PtRuGeSi (Pmc2_1, no. 26) was studied in MACE-MPA-0 (machine-learned potential) (remark: without LO-TO splitting), where its ω_max(Γ) equals 365 cm-1.

lonsdaleite silicon (-0.5% (10-10) biaxial strain) was studied in LDA (remark: without LO-TO splitting), where its ω_max(Γ) equals 519 cm-1. In the lab, unstrained Si (4-layer polytype, P63/mmc) shows a highest zone-centre phonon of 516 cm⁻¹ (powder, Raman at room temperature).

Within LDA, a two-dimensional (2D) nanosheet of hafnium diselenide (HfSe2) (both in-plane lattice constants changed by +0.8%) (remark: without LO-TO splitting) is found to have an ω_max(Γ) of 224 cm-1.

Cd2HgS3 (I-4m2, no. 119) (-2% (001) biaxial strain) was studied in r²SCAN (remark: without LO-TO splitting), where its ω_max(Γ) equals 292 cm-1.

Within LDA, ordered In0.5Ga0.5Sb (P3m1, no. 156) (remark: without LO-TO splitting) is found to have an ω_max(Γ) of 211 cm-1.

ordered InSb0.25P0.75 (P-43m, no. 215) (+2.4% (001) biaxial strain) was studied in PBE (remark: without LO-TO splitting), where its ω_max(Γ) equals 277 cm-1.

Within GFN1-xTB (tight binding), ordered Si0.5Ge0.5 (P2_1/m, no. 11) (remark: without LO-TO splitting) is found to have an ω_max(Γ) of 429 cm-1. In the lab, Si0.5Ge0.5 (diamond-type random alloy, Fd-3m) shows a highest zone-centre phonon of 490 cm⁻¹ (film, 300 K, Raman scattering).

FePd2PtNi4 (P4mm, no. 99) was studied in MACE-MPA-0 (machine-learned potential) (remark: without LO-TO splitting), where its ω_max(Γ) equals 243 cm-1.